Calculated properties

formula & space group & case & measured & theory & remark & result \\
\hline
TiNbRu$_{4}$Al$_{2}$ & P4/mmm & +1% isotropic strain within the (001) plane & - & DFT (PBEsol) & - & electronic density of states near the Fermi level (within about 0.2 eV) 0.630 states/eV per atom; energy difference ΔE with respect to the unstrained lattice 3.320 meV atom⁻¹; avg. in-plane stress (+ = tension) 4.086 GPa \\
TiCu & P3m1 & - & - & DFT (PBE) & - & electronic density of states near the Fermi level (within about 0.2 eV) 0.932 states/eV per atom \\
LaCrGe$_{2}$ & Cmcm & shear strain of +1.12% between the [100] and [001] directions & - & WC & - & electronic density of states near the Fermi level (within about 0.2 eV) 0.579 states/eV per atom; near-E$_{F}$ spin polarization -12.00 %; maximum local spin moment 3.293 μ_B \\
beta-dichromium nitride & P$\bar{3}$1m & +1.5% isotropic strain within the (0001) plane & - & DFT-LDA & - & electronic density of states near the Fermi level (within about 0.2 eV) 0.994 states/eV per atom \\
RuPt & R$\bar{3}$m & - & - & DFT (r2SCAN) & - & electronic density of states near the Fermi level (within about 0.2 eV) 1.364 states/eV per atom; mean magnitude of the group velocity on the Fermi surface 4.483 10⁵ m/s \\
rock-salt hafnium mononitride & Fm$\bar{3}$m & 6 GPa & HfN (Fm-3m): plasma energy = 8.01 eV (film, 295 K, Drude-Lorentz fit to published optical spectra) & DFT (PBE) & - & electronic density of states near the Fermi level (within about 0.2 eV) 0.303 states/eV per atom; mean magnitude of the group velocity on the Fermi surface 10.93 10⁵ m/s; isotropically averaged Drude plasma energy 9.300 eV; ⟨ρλ⟩ (orientational average) 6.516 10⁻¹⁶ Ω m² \\
Hf2Nb3C2N3 & R3m & at 6 GPa & - & DFT-LDA & - & electronic density of states near the Fermi level (within about 0.2 eV) 0.310 states/eV per atom \\
TiMoAgCu$_{2}$ & I4mm & - & - & DFT (PBEsol) & - & electronic density of states near the Fermi level (within about 0.2 eV) 0.902 states/eV per atom \\
ZrTiGe2 & Amm2 & +1% biaxial strain in the (001) plane & - & DFT-LDA & - & electronic density of states near the Fermi level (within about 0.2 eV) 0.449 states/eV per atom; energy difference ΔE with respect to the unstrained lattice 2.440 meV atom⁻¹; avg. in-plane stress (+ = tension) 2.327 GPa \\
NbReS2Se2 & P3m1 & - & - & optB88-vdW & - & electronic density of states near the Fermi level (within about 0.2 eV) 0.785 states/eV per atom \\
ZrMoN2 & P-3m1 & - & - & DFT (r2SCAN) & doubtful & electronic density of states near the Fermi level (within about 0.2 eV) 0.312 states/eV per atom \\
Mg$_{2}$CdZnSe$_{4}$ & P4/mmm & - & - & DFT-LDA & doubtful & electronic density of states near the Fermi level (within about 0.2 eV) 0.133 states/eV per atom \\
VWMoS$_{6}$ & - & nanosheet & - & DFT-LDA & - & electronic density of states near the Fermi level (within about 0.2 eV) 0.461 states/eV per atom \\
Cr$_{2}$CN & P$\bar{6}$m2 & +2.4% isotropic strain within the (10$\bar{1}$0) plane & - & DFT (PBE) & - & electronic density of states near the Fermi level (within about 0.2 eV) 0.485 states/eV per atom \\
RuCuAl4 & P4/mmm & +1% biaxial strain in the (001) plane & - & DFT (PBEsol) & - & electronic density of states near the Fermi level (within about 0.2 eV) 0.347 states/eV per atom; energy difference ΔE with respect to the unstrained lattice 2.172 meV atom⁻¹; avg. in-plane stress (+ = tension) 2.070 GPa \\
Hg$_{2}$STe & R$\bar{3}$m & 3 GPa & - & PW91 & - & electronic density of states near the Fermi level (within about 0.2 eV) 0.506 states/eV per atom; mean magnitude of the group velocity on the Fermi surface 6.211 10⁵ m/s \\